First-principles data

Within r2SCAN-L, zinc-blende CdS (F-43m) (-1% biaxial strain in the (110) plane) is found to have an atomic volume of 25.4 Å^3/atom. As measured, unstrained CdS (F-43m) has a volume of 24.81 Å³/atom (diffraction). rock-salt PSc was studied in DFT-PBEsol, where its atomic volume equals 18.1 Å^3/atom. Experiment gives it a volume of 18.74 Å³/atom (diffraction). LiHSe (Cc) (-1.6% uniaxial strain along [001]) was studied in DFT-PBEsol, where its atomic volume equals 17.4 Å^3/atom. In2Al2PSb3 (P-4m2) was studied in GAM, where its atomic volume equals 31.4 Å^3/atom. Within MACE-MPA-0 (machine-learned potential), MgNOY (P4/mmm, no. 123) is found to have an atomic volume of 12.7 Å^3/atom. Within DFT-r2SCAN, Ba6Ca2SrZn3 (Cmm2, no. 35) (-1.5% isotropic strain within the (001) plane) is found to have an atomic volume of 43.3 Å^3/atom. Within SevenNet-0 (machine-learned potential), Zr3BN (R32) is found to have an atomic volume of 15.6 Å^3/atom. CaSb2V (R3m, no. 160) was studied in DFT-PBEsol (remark: doubtful: it relaxed to a cell whose proportions differ from the given one's by over 8%), where its atomic volume equals 24.9 Å^3/atom. Within DFT-r2SCAN, SrCa3Cl8 (Pm-3m) is found to have an atomic volume of 25.9 Å^3/atom. Ca2Mn4PbGe3 (Amm2) was studied in PET-OMat-S (machine-learned potential), where its atomic volume equals 19.0 Å^3/atom. Co2Ta3W (Fmm2, no. 42) was studied in MACE-MPA-0 (machine-learned potential), where its atomic volume equals 15.2 Å^3/atom. Within EAM (force field), AlCo5Ta2 (C222, no. 21) (uniaxial [100] strain of -1.2%) is found to have an atomic volume of 13.0 Å^3/atom. Ni5SiAs (P4/mmm) (+1% uniaxial strain along [001]) was studied in DFT-PBEsol, where its atomic volume equals 11.5 Å^3/atom. I6SnZr (R-3, no. 148) was studied in DFT-r2SCAN, where its atomic volume equals 41.1 Å^3/atom. Within r2SCAN+rVV10, GaGe2In2ScTe6 (C2, no. 5) is found to have an atomic volume of 28.1 Å^3/atom. Within DFT-r2SCAN, AgAlS2 (R3m) is found to have an atomic volume of 18.5 Å^3/atom. In the lab, AgAlS2 (P3m1) shows a volume of 18.14 Å³/atom (diffraction). AsBPSb (Pmm2, no. 25) was studied in DFT-r2SCAN, where its atomic volume equals 21.8 Å^3/atom. LuO2 (C2/m, no. 12) was studied in BEEF-vdW, where its atomic volume equals 12.6 Å^3/atom. As3Cu2PY2Zn2 (Cm, no. 8) was studied in HISS, where its atomic volume equals 19.1 Å^3/atom. C3GeSi4 (Pmm2, no. 25) (+1% isotropic strain within the (001) plane) was studied in DFT-r2SCAN, where its atomic volume equals 12.5 Å^3/atom. Within DFT-PBEsol, GaHfNbTi (P4mm, no. 99) is found to have an atomic volume of 17.4 Å^3/atom. Within DFT-HSE06, Sc3N2 (R-3m) is found to have an atomic volume of 14.2 Å^3/atom. Within SevenNet-0 (machine-learned potential), Se3SiTl2 (P-1, no. 2) (-1.6% isotropic strain within the (001) plane) is found to have an atomic volume of 32.1 Å^3/atom. Within rev-vdW-DF2, BrCl5GeKTl (Imm2, no. 44) is found to have an atomic volume of 26.8 Å^3/atom.